First-principles data

[PBEsol] RuCuGa (#129): average DOS within approximately ±0.2 eV of the Fermi level = 0.606 states/eV per atom, G_VRH = 76.66 GPa, E_VRH = 202.1 GPa, c11 = 298.7 GPa, c12 = 134.1 GPa, c13 = 158.9 GPa
[SevenNet-0 (machine-learned potential)] KBaBO3 (#12): E_f = -2.52 eV atom⁻¹
[LDA] Mg2BeHgZn2Te6 (C2) (remark: doubtful: it includes the strain energy of another functional's geometry): E_f = -0.46 eV atom⁻¹
[GFN1-xTB (tight binding)] Ga2AlP2As (Imm2): lowest optical-branch frequency at the BZ center (negative for an imaginary mode) = 78.75 cm^-1
[vdW-DF2] Na2YSbO4 (#10): electron effective mass = 0.46 m₀
[PBEsol] InAl2N3 (#164): calculated band gap Eg = 2.48 eV
[PBEsol] K2Na2SnO4 (#12) (remark: doubtful): static dielectric constant κ = 9.1
[LDA] Li5NBr2 (#71) (remark: without LO-TO splitting): highest phonon wavenumber at q = 0 (without LO–TO splitting) = 696 cm^-1
[r²SCAN+rVV10] PbBi2S4 (#166): atomic volume = 26.1 Å³ per atom; vs experiment: PbBi2S4 (Pnma): volume 25.19 Å³/atom (diffraction)
[r²SCAN-L] ZnGeAs2 (C2): average DOS within approximately ±0.4 eV of the Fermi level = 0.077 states/eV per atom
[HSEsol] Li3BiSe4 (#65) (remark: without LO-TO splitting): highest phonon wavenumber at q = 0 (without LO–TO splitting) = 323 cm^-1
[PBEsol] HfVW2 (#216): lowest optical-branch frequency at the BZ center (negative for an imaginary mode) = 153.6 cm^-1, electron mean free path λ (300 K) = 4.560 nm
[HSE06] Ta2NbMoP4 (#25) (remark: doubtful: it includes the strain energy of another functional's geometry): E_f = -1.02 eV atom⁻¹
[PBEsol] CsMgZn3As3 (Pmm2): E_f = -0.37 eV atom⁻¹
[PBEsol] ordered Ga0.75Al0.25P0.5As0.5 (#160), (11-20) in-plane biaxial strain of +3% (remark: without LO-TO splitting): highest phonon wavenumber at q = 0 (without LO–TO splitting) = 402 cm^-1
[r2SCAN] CoPdSn2 (P-3m1), on the lattice of CoCuSn2: electron-phonon resistivity at 300 K = 8.5 micro-ohm cm
[r2SCAN] Co2NiRu5 (#139): average DOS within approximately ±0.2 eV of the Fermi level = 1.165 states/eV per atom, spin polarization near the Fermi level = -3.85 %, largest atomic spin magnetic moment = 1.619 μ_B
[HSE06] Rb3VSe4 (#217): calculated band gap Eg = 2.16 eV
[LDA] ScInS2 (P63/mmc) (remark: without LO-TO splitting): highest phonon wavenumber at q = 0 (without LO–TO splitting) = 372 cm^-1
[HSE06] Ta3P5 (#63), (010) in-plane biaxial strain of +3%: calculated band gap Eg = 0.00 eV
[PET-MAD-S 1.6 (machine-learned potential)] Ra3SrSe4 (#65): atomic volume = 37.8 Å³ per atom
[PET-OMat-S (machine-learned potential)] double perovskite Ba2HoSbO6, (001) in-plane biaxial strain of -1.5% (remark: not the ground state): atomic volume = 15.0 Å³ per atom
[PBEsol] YSc3 (#194): electron-phonon resistivity at 300 K = 58.7 micro-ohm cm
[HSE06] η-AuSn4 (#68), +1.6% [100] uniaxial strain: atomic volume = 25.5 Å³ per atom; vs experiment: unstrained AuSn4 (Aea2): volume 24.84 Å³/atom (diffraction)
[r2SCAN] Y4CuAg3Sn2 (#8): calculated band gap Eg = 0.00 eV
[evGW@r²SCAN] In2S3 (R-3c): calculated lowest direct bandgap = 1.731 eV; vs experiment: In2S3 (β, tetragonal, spinel type, I41/amd): smallest direct gap 2.03 eV
[PBEsol] MoRhNi (#194): E_f = 0.06 eV atom⁻¹
[PBEsol] Ti2ZnAl (#123): average DOS within approximately ±0.2 eV of the Fermi level = 0.952 states/eV per atom, average vF = 2.815 10⁵ m/s, G_VRH = 62.87 GPa, E_VRH = 160.8 GPa, c11 = 171.4 GPa, c12 = 91.92 GPa
[r2SCAN] MgZn5O6 (#164), +1% [0001] uniaxial strain (remark: without LO-TO splitting): highest phonon wavenumber at q = 0 (without LO–TO splitting) = 616 cm^-1
[HSE06] ordered Cd0.5Mg0.5S0.25Se0.75 (#156): atomic volume = 26.8 Å³ per atom
[SCAN+rVV10] ZrTe (zirconium monotelluride) (#62), keeping the TiTe lattice: average DOS within approximately ±0.2 eV of the Fermi level = 0.457 states/eV per atom
[PET-OMAD-S (machine-learned potential)] FeB (iron monoboride) (#187), (11-20) in-plane biaxial strain of +2.25%: E(ε) − E(0) = 11.86 meV atom⁻¹, average of the two in-plane principal stresses (tension taken as positive) = 11.11 GPa